Calculated properties

ordered MnSe₀.₅Te₀.₅ (space group P6̄m2), -1% biaxial strain in the (11-20) plane; PBE (remark: doubtful); DOS within ~0.2 eV of E_F 0.100 states/eV per atom
C15 Au₂Na, at 2.5 GPa; MACE-MPA-0 (machine-learned potential); cell volume per atom 20 Å^3/atom [experiment: Au2Na (Fd-3m) at ambient pressure: volume 20.16 Å³/atom (diffraction)]
BaAg5 (space group P6/mmm), on the lattice of BaSn5; PBEsol (remark: without LO-TO splitting); top zone-centre optical mode 133 cm-1
Cu3TaTe4 (space group P-43m); PBE0; computed VBM–CBM gap 2.5 eV
niobium tetrachloride (space group C2/m), at 2 GPa; HSE06@PBE; computed VBM–CBM gap 1.8 eV
W2CoSi (space group F-43m); r²SCAN; net spin moment 0.2 μB per atom
2H-copper indium oxide, at 8 GPa; PBE; enthalpy with the P4mm phase taken as zero -365.8 meV atom⁻¹
CsP2BiSe6 (space group P21); r²SCAN; computed direct band gap 2.246 eV
ordered In₀.₇₅Al₀.₂₅N (space group Pm), +1% uniaxial strain along [100]; mBJ; harmonic mean of the directional hole effective masses 0.470 mₑ
hexagonal manganese antimonide, on the lattice of MnBi; PBE; net spin moment 1.7 μB per atom [experiment: unstrained MnSb (P63/mmc): saturation moment per atom 1.75 μB]
β-Mn2V2O7 (space group C2/m), +3% biaxial strain in the (100) plane, other dimensions held; PBE+U; maximum local spin moment 4.695 μ_B; strain energy per atom 15.34 meV atom⁻¹; average in-plane stress (σ_xx + σ_yy)/2 (tensile > 0) 5.781 GPa [experiment: unstrained Mn2V2O7 (alpha, triclinic, P-1): ordered moment 5.19 μB (single crystal, for Mn, 4 K, single-crystal neutron diffraction refinement)]
IrRu₅ (space group R32), -3% uniaxial strain along [11-20], other dimensions held; MACE-MPA-0 (machine-learned potential); strain energy per atom 30.38 meV atom⁻¹; uniaxial stress (tension positive) -23.76 GPa
AgNbSr₂O₆ (space group Fm3̄m); MACE-MPA-0 (machine-learned potential); bulk modulus 126 GPa
HgMgS2 (space group P3m1), +2% uniaxial strain along [0001], other dimensions held; BLYP; computed direct band gap 0.739 eV
cupric oxide (space group P6₃mc); SevenNet-l3i5 (machine-learned potential); bulk modulus 125 GPa
SnSSe, sheet, +6% biaxial strain in its plane; PBE+D3 (remark: doubtful); ionization energy 6.5 eV
Sn₄Pt (space group Ccce), +1% biaxial strain in the (001) plane; PBEsol; cell parameter a 6.489 Å; b 11.48 Å; cell length c 6.372 Å; crystallographic density D_x 9.376 g cm⁻³; average nearest-neighbour interatomic distance 2.791 Å; min. Sn–1NN distance 2.791 Å [experiment: Sn4Pt (Ccce): a = 6.419 Å (298 K, Bond X-ray diffractometry, on the paper's own axes)]
ZrWSe2Te2 (space group P2/m); PET-OMAD-S (machine-learned potential) (remark: doubtful: it includes the strain energy of another functional's geometry); formation energy per atom -0.6 eV atom⁻¹
IrLaSi₃ (space group I4mm), -2.25% biaxial strain in the (110) plane; LDA (VWN); DOS within ~0.2 eV of E_F 0.330 states/eV per atom
La₅N₄As (space group C2/m); PBE+D3; DOS within ~0.2 eV of E_F 0.124 states/eV per atom
TiTaZr₂Si₄ (space group Pm), +1% uniaxial strain along [100]; PBEsol; cell parameter a 5.190 Å; b 3.713 Å; cell length c 6.674 Å; crystallographic density D_x 6.761 g cm⁻³; average nearest-neighbour interatomic distance 2.532 Å; min. Zr–1NN distance 2.684 Å
Cr₄AlCuS₈ (space group F4̄3m), +0.75% biaxial strain in the (001) plane; CHGNet 0.3.0 (machine-learned potential) (remark: without LO-TO splitting); top zone-centre optical mode 311 cm-1
CuAu-ordered In₀.₅Ga₀.₅P (space group P4̄m2); PBE; minimum optical phonon frequency ω_min at the Γ point (imaginary modes negative) 79.84 cm-1
vanadium nitride (space group Fm3̄m), at 9 GPa; BLYP; Fermi-level density of states 0.933 states/eV per atom; average band velocity magnitude at E_F 4.112 10⁵ m/s
SnZrSr₂O₆ (space group P4/mmm); PBE; cell parameter a 4.156 Å; cell length c 8.242 Å; crystallographic density D_x 5.614 g cm⁻³; average nearest-neighbour interatomic distance 2.231 Å; min. Sn–1NN distance 2.040 Å; maximum distance from Sn to its first-shell neighbors 2.078 Å
SnPd₂Ag (space group F4̄3m); PBE; DOS within ~0.2 eV of E_F 0.413 states/eV per atom; average band velocity magnitude at E_F 8.873 10⁵ m/s
ordered Si₀.₅Sn₀.₅ (space group Fm3̄m); LDA; formation energy per atom 0.3 eV atom⁻¹
ReMo₃S₈ (space group Pmm2), +1.5% uniaxial strain along [100]; PBE+D3(BJ); cell volume per atom 17 Å^3/atom
K₃Cl₂Br (space group P3̄m1); optB88-vdW; formation energy per atom -2.2 eV atom⁻¹
ordered Sc₀.₅In₀.₅N (space group P4/mmm), +1% uniaxial strain along [001]; SevenNet-0 (machine-learned potential); strain energy per atom 0.772 meV atom⁻¹; uniaxial stress (tension positive) 1.995 GPa
Tl₂As₂SnS₆ (space group P3̄), +2.4% biaxial strain in the (0001) plane, other dimensions held; r²SCAN; m_e* 0.43 mₑ
In₂PbO₄ (space group Cc); PBE; computed VBM–CBM gap 2.4 eV